First-principles data

When LiAlH4 (space group I41/a) is calculated with DFT-PBEsol, the unit cell dimension a is 4.508 Å and the c is 9.916 Å.
We ran DFT-PBEsol on hexagonal antiperovskite BiBa3N and found that its unit cell dimension a is 7.584 Å and its c is 6.660 Å. Experiment gives BiBa3N (P63/mmc) a = 7.613, c = 6.681 Å (Guinier powder XRD).
We ran mBJ on the neutral Li interstitial (Li_i) in GeSi3O8 (space group Cmmm) (24-atom cell) and found that its theoretical widest DOS gap near the Fermi level E_F is 5.514 eV and its theoretical E_LUMO − E_HOMO is 0.000 eV.
We ran DFT-r2SCAN on a substitutional Si impurity at the P site (Si_P) (site 4 of 5) in In4GaP5 (space group R3m) (20% Si) and found that its theoretical widest DOS gap near the Fermi level E_F is 0.461 eV and its theoretical E_LUMO − E_HOMO is 0.000 eV. Experimentally, undoped Ga0.2In0.8P (alloy, F-43m) has a band gap of 1.54 eV (single crystal, 300 K, direct, absorption).